{"compound": "Rb2BaCdSb2", "space_group": "Pmc21", "method": "DFT-HSE06", "computed least direct gap [eV]": 0.73, "computed band gap with spin-orbit coupling [eV]": 0.55, "computed least direct gap with spin-orbit coupling [eV]": 0.55}
{"compound": "KZnP", "space_group": "P6_3/mmc", "method": "DFT-HSE06", "computed least direct gap [eV]": 1.67, "computed band gap with spin-orbit coupling [eV]": 1.65}
{"compound": "Na3Tl3PdO8", "space_group": "R-3m", "method": "DFT-HSE06", "computed least direct gap [eV]": 2.32, "computed band gap with spin-orbit coupling [eV]": 2.29, "computed least direct gap with spin-orbit coupling [eV]": 2.29}
{"compound": "TiTcPtGa", "space_group": "F-43m", "method": "DFT-HSE06", "computed least direct gap [eV]": 0.39, "computed band gap with spin-orbit coupling [eV]": 0.39, "computed least direct gap with spin-orbit coupling [eV]": 0.39}
{"compound": "InSiTe3", "space_group": "C2/m", "method": "GW (G0W0 from r2SCAN)", "computed least direct gap [eV]": 1.31, "quasiparticle weight at valence top": 0.75, "quasiparticle weight at conduction bottom": 0.78, "computed band gap with spin-orbit coupling [eV]": 1.08, "computed least direct gap with spin-orbit coupling [eV]": 1.30}
{"compound": "Ce2ThO6", "space_group": "Immm", "method": "DFT-r2SCAN", "computed least direct gap [eV]": 2.21, "computed band gap with spin-orbit coupling [eV]": 2.00}
{"compound": "CuCr2WO8", "space_group": "Cmmm", "method": "DFT-HSE06", "computed least direct gap [eV]": 0.07}
{"compound": "CuZn2AlSe4", "space_group": "I-42m", "method": "DFT-HSE06", "computed least direct gap [eV]": 2.24, "computed band gap with spin-orbit coupling [eV]": 2.21}
{"compound": "C15H8BrCl2FO", "space_group": "Pc", "method": "DFT-HSE06", "computed least direct gap [eV]": 3.33, "computed band gap with spin-orbit coupling [eV]": 3.29}
{"compound": "BaLa2Ti3O10", "space_group": "Cmcm", "method": "DFT-r2SCAN", "computed least direct gap [eV]": 2.57}
{"compound": "Cu5Cr2O10", "space_group": "P-1", "method": "DFT-HSE06", "computed least direct gap [eV]": 1.66}
{"compound": "RaEuHfSnO6", "space_group": "F-43m", "method": "DFT-r2SCAN", "computed least direct gap [eV]": 1.05, "computed band gap with spin-orbit coupling [eV]": 0.77}
{"compound": "Gd2Ag2SeS3", "space_group": "Cm", "method": "DFT-HSE06", "computed least direct gap [eV]": 2.03}
{"compound": "Rb(NH3)2I", "space_group": "C2/c", "method": "r2SCAN+rVV10", "computed least direct gap [eV]": 4.15, "computed band gap with spin-orbit coupling [eV]": 3.93}
{"compound": "AgGaGeSe4", "space_group": "I-4", "method": "DFT-HSE06", "computed least direct gap [eV]": 2.29, "computed band gap with spin-orbit coupling [eV]": 2.24, "expt.": "Ag0.5Ga0.5Ge0.5Se2 (alloy, I-42d): band gap 1.86 eV"}
{"compound": "TbHoCl6", "space_group": "C2", "method": "DFT-HSE06", "remark": "4f levels left out", "computed least direct gap [eV]": 6.08}
{"compound": "silver jarosite (AgFe3(SO4)2(OH)6)", "method": "DFT-HSE06", "computed least direct gap [eV]": 3.56}
{"compound": "Ca2Mo3O8", "space_group": "P-1", "method": "DFT-HSE06", "computed least direct gap [eV]": 1.74}
{"compound": "Ca4N2Se", "space_group": "Cmcm", "method": "DFT-HSE06", "computed least direct gap [eV]": 1.90, "computed band gap with spin-orbit coupling [eV]": 1.75}
{"compound": "Ba4Nd4Zn3PtO15", "space_group": "P63mc", "method": "DFT-HSE06", "remark": "4f levels left out", "computed least direct gap [eV]": 4.28, "computed band gap with spin-orbit coupling [eV]": 4.09, "computed least direct gap with spin-orbit coupling [eV]": 4.14}
{"compound": "AuSc2NpO8", "space_group": "C2/m", "method": "DFT-HSE06", "computed least direct gap [eV]": 2.38, "computed band gap with spin-orbit coupling [eV]": 2.19, "computed least direct gap with spin-orbit coupling [eV]": 2.22}
{"compound": "Sr2YF8", "space_group": "P-1", "method": "DFT-HSE06", "computed least direct gap [eV]": 2.43}
{"compound": "LiTl2SbSe4", "space_group": "I-4", "method": "DFT-HSE06", "computed least direct gap [eV]": 1.97, "computed band gap with spin-orbit coupling [eV]": 1.77, "computed least direct gap with spin-orbit coupling [eV]": 1.87}
{"compound": "Rb3LiPu2O6", "space_group": "C2/m", "method": "DFT-HSE06", "computed least direct gap [eV]": 2.80}